Computed values

crystal; space group; case; theory; remark; volume per atom [Å³/atom]; lab value
ordered Si0.5Ge0.25Sn0.25; P-4m2; (001) biaxial strain, ε = -2%; GGA-PBEsol; -; 23; -
GaBiN2; P3m1; -; PET-MAD-S 1.6 (machine-learned potential); -; 16; -
WGeSi; I4mm; -; GGA-PBE; -; 15; -
Nb3Hf2Ti3Si8; Pmm2; -; PET-OMat-S (machine-learned potential); -; 16; -
2H-CuAlO2; P63/mmc; -1.2% biaxial strain in the (0001) plane; r2SCAN meta-GGA; -; 10; unstrained CuAlO2 (P63/mmc): volume 9.99 Å³/atom (diffraction)
VMoTi2Si4; Pmm2; (010) biaxial strain, ε = -1.5%; GGA-PBE; -; 14; -
BiInAg; Imm2; -1% axial strain in the [010] direction; WC; -; 24; -
ScBiO3; P4mm; -; rev-vdW-DF2; -; 14; ScBiO3 (C2): volume 13.73 Å³/atom (diffraction)
Pd5La; P6/mmm; (0001) biaxial strain, ε = +1.5%; SCAN; -; 18; unstrained Pd5La (P6/mmm): volume 17.97 Å³/atom (diffraction)
Cu2H2OS; Pm; -2.4% axial strain in the [010] direction; PET-OMat-S+D3(BJ) (machine-learned potential); doubtful: it relaxed to a cell whose proportions differ from the given one's by over 8%; 11; -
ordered Sn0.3Ge0.3Si0.4; Imm2; -0.75% axial strain in the [010] direction; DFT-LDA; -; 24; -
Ruddlesden–Popper Ta2SrLi2O7; I4/mmm; (001) biaxial strain, ε = -1.2%; GGA-PBE; -; 12; unstrained Ta2SrLi2O7 (I4/mmm): volume 11.83 Å³/atom (diffraction)
Co4MgO5; I-4; -; rigid-ion Morse (force field); -; 12; -
Cu2AuBr3; P3m1; -; DFT-LDA; -; 22; -
AlBi2Pd3Cl2; I-4m2; under 2 GPa pressure; r²SCAN+rVV10; -; 21; -
MgFeO2; R-3m; -1.6% biaxial strain in the (0001) plane; PET-OMat-S (machine-learned potential); -; 10; -
cubic PbCsF3; Pm-3m; +0.5% axial strain in the [111] direction; DFT-LDA; -; 21; unstrained PbCsF3 (Pm-3m): volume 22.12 Å³/atom (diffraction)
Ga2GeSiO7; Cm; -; SevenNet-0+D3(BJ) (machine-learned potential); -; 11; -
Ca5Ga2As6; Pbam; +2.4% biaxial strain in the (100) plane; GGA-PBEsol; -; 24; unstrained Ca5Ga2As6 (Pbam): volume 23.90 Å³/atom (diffraction)
CeYCo6B4; P6/mmm; -; MACE-MPA-0 (machine-learned potential); -; 11; -
CdSiN2; R3m; -; r²SCAN+rVV10; -; 12; -
B2 FeCo; -; -1% axial strain in the [110] direction; GGA-PBE; -; 11; unstrained FeCo (Pm-3m): volume 11.66 Å³/atom (diffraction)
SnSi2; I4/mmm; -; PW91; -; 20; -
hcp Ru; P63/mmc; at 7.5 GPa; GFN1-xTB (tight binding); -; 14; Ru (P63/mmc) at ambient pressure: volume 13.55 Å³/atom (diffraction)
Zr2Si3C5; P3m1; -; PET-OMat-S (machine-learned potential); -; 13; -
TaNb2N3; Immm; at 2 GPa; MACE-MPA-0 (machine-learned potential); -; 11; -
Zr3GeO8; I-42m; (001) biaxial strain, ε = +1.6%; PET-OMat-S (machine-learned potential); -; 11; unstrained Zr3GeO8 (I-42m): volume 10.91 Å³/atom (diffraction)
KIn2CP; P4mm; -; GGA-PBE; -; 26; -
Al3Zr2C4; P63/mmc; -1% axial strain in the [11-20] direction; GGA-PBE; -; 12; -
PbCdS2; P4/mmm; under 2 GPa pressure; DFT-LDA; -; 22; -
AgLaOS; P4/nmm; -; GGA-PBE; -; 19; volume 18.74 Å³/atom (diffraction)
PdSeS; Pca21; -0.75% biaxial strain in the (001) plane; rVV10; -; 21; -